{"formula": "rock-salt GaN", "sg": "Fm-3m", "xc": "PET-MAD-S 1.6+D3(BJ) (machine-learned potential)", "volume [Å³ per atom]": 9.3, "experiment": "GaN (P63mc): volume = 11.52 Å³/atom (diffraction)"}
{"formula": "CdZnS2", "sg": "Pm", "case": "+0.75% biaxial strain in the (001) plane", "xc": "GGA-PBEsol", "volume [Å³ per atom]": 22.1}
{"formula": "trigonal ordered Hg0.5Zn0.5S0.5Se0.5", "sg": "P3m1", "case": "-0.8% biaxial strain in the (0001) plane", "xc": "GGA-PBEsol", "volume [Å³ per atom]": 23.6}
{"formula": "tetragonal PdCo4Si10", "sg": "I4/mmm", "xc": "MACE-MPA-0 (machine-learned potential)", "volume [Å³ per atom]": 13.5}
{"formula": "tetragonal ordered Si1.5Ge0.5C", "sg": "I-4m2", "case": "+1.6% uniaxial strain along [110]", "xc": "GGA-PBEsol", "volume [Å³ per atom]": 13.2}
{"formula": "fcc CrH2", "xc": "GGA-PBEsol", "remark": "not the ground state", "volume [Å³ per atom]": 5.5}
{"formula": "4H-Ge", "xc": "GGA-PBE", "volume [Å³ per atom]": 23.9, "experiment": "Ge (Fd-3m): volume = 22.63 Å³/atom (diffraction)"}
{"formula": "MnCo2Ge", "sg": "Fm-3m", "xc": "r²SCAN", "volume [Å³ per atom]": 11.5}
{"formula": "orthorhombic MnFe2Ni9", "sg": "Cmmm", "case": "+1.6% biaxial strain in the (001) plane", "xc": "MACE-MPA-0 (machine-learned potential)", "volume [Å³ per atom]": 11.4}
{"formula": "trigonal CaMg2As2", "sg": "P-3m1", "case": "+1.6% biaxial strain in the (0001) plane", "xc": "PET-OMat-S+D3(BJ) (machine-learned potential)", "volume [Å³ per atom]": 23.1, "experiment": "unstrained CaMg2As2 (P-3m1): volume = 23.26 Å³/atom (diffraction)"}
{"formula": "cubic ReMn2Sn", "sg": "Fm-3m", "xc": "DFT-LDA", "remark": "doubtful", "volume [Å³ per atom]": 13.2}
{"formula": "orthorhombic Cd2ZnTe3", "sg": "Cmc21", "case": "-1% biaxial strain in the (010) plane", "xc": "SevenNet-0 (machine-learned potential)", "volume [Å³ per atom]": 33.7}
{"formula": "orthorhombic ordered In0.5Ga0.5As0.5Sb0.5", "sg": "Pmm2", "case": "+2.4% biaxial strain in the (001) plane", "xc": "r²SCAN", "volume [Å³ per atom]": 29.4}
{"formula": "trigonal LaAgOS", "sg": "P3m1", "case": "+1.2% uniaxial strain along [1-100]", "xc": "r²SCAN", "volume [Å³ per atom]": 22.2, "experiment": "unstrained LaAgOS (P4/nmm): volume = 18.53 Å³/atom (diffraction)"}
{"formula": "monoclinic ordered Ba0.5Ca0.5Mg2Sb2", "sg": "P2/m", "xc": "GGA-PBEsol", "volume [Å³ per atom]": 29.7}
{"formula": "h-BN", "sg": "P63/mmc", "case": "+1.5% biaxial strain in the (0001) plane", "xc": "rev-vdW-DF2", "volume [Å³ per atom]": 9.3, "experiment": "unstrained BN (P63/mmc): volume = 9.04 Å³/atom (diffraction)"}